Simulation summary

At the PET-MAD-S 1.6+D3(BJ) (machine-learned potential) level, cubic magnesium fluoride (Pa-3, #205) shows a V/N of 9.8 Å³/atom. As measured, MgF2 (P42/mnm) has a volume of 10.88 Å³/atom (diffraction).
At the PET-OMat-S (machine-learned potential) level, HgCd2S2Se (P3m1) (-1.6% biaxial strain in the (0001) plane) shows a strain energy E_s of 3.916 meV/atom and a ⟨σ_∥⟩ (tension positive) of -1.423 GPa.
According to GGA-PBEsol, MgZnV2F10 (C2) has a net magnetic moment μ of 0.29 μ_B/atom.
At the GGA-PBEsol level, tetragonal TiTaCo2 (P4/mmm, #123) shows a density of states N(E) averaged over approximately E_F ± 0.2 eV of 0.864 states/eV per atom and an average Fermi velocity of 2.705 10⁵ m/s.
According to PBE+D3(BJ), a sheet of Mo3SnSe8 has a mean distance to the closest neighbouring atom of 2.581 Å, a geometric thickness (center to center of the outermost atoms) of 10.33 Å, a unit-cell parameter a of 3.336 Å, a cell length b of 5.931 Å and a Se-site bond distance averaged over the first neighbor shell of 2.725 Å.
At the GGA-PBE level, monoclinic ordered Mg0.5Zn0.5O (Cm, #8) (+1% [100] uniaxial strain) shows a distance from Zn to its farthest first-shell neighbor of 2.021 Å and a strain averaged over the two transverse directions of -0.321 %.
According to PBE+U, trigonal MgNi2Ge2O8 (P-3c1, #165) has a V/N of 13.1 Å³/atom.
According to HSE06@PBE, tetragonal ordered Cs0.5Li0.5PbCl3 (P4/mmm, #123) has a calculated minimum vertical band gap of 2.955 eV.
At the GGA-PBEsol level, V4ZnPbC2 (P-6m2) shows a calculated E_gap of 0.00 eV.
According to MACE-MPA-0 (machine-learned potential), trigonal TiMo3N4 (P-3m1, #164) has a formation enthalpy of -0.71 eV atom⁻¹.
According to GGA-PBE, omega-phase zirconium has a density of states N(E) averaged over approximately E_F ± 0.2 eV of 0.945 states/eV per atom.
According to GGA-PBE, cubic K2AgAsI6 (Fm-3m, #225) (2 GPa) has a V/N of 37.2 Å³/atom.
According to PBE+D3(BJ), hexagonal ReMoS4 (P-6m2, #187) has a ρ of 6.681 g/cm^3, a mean distance to the closest neighbouring atom of 2.398 Å, a unit-cell parameter a of 3.139 Å, a c of 11.96 Å and a mean bond length between the Re site and its 6 nearest neighbours of 2.397 Å.
According to GGA-PBE, wurtzite cadmium selenide has a bulk modulus B of 45 GPa. In the lab, CdSe (P63mc) shows a bulk modulus of 53 GPa.
At the GGA-PBEsol level, rhombohedral LiCuO2 (R-3m, #166) (remark: not the ground state) shows a V/N of 8.6 Å³/atom.
According to PET-OMAD-S (machine-learned potential), monoclinic Hf3TaTi2N6 (C2/m, #12) (-4.5% biaxial (001) strain at constant perpendicular cell length) has a strain energy E_s of 102.9 meV/atom and a ⟨σ_∥⟩ (tension positive) of -38.48 GPa.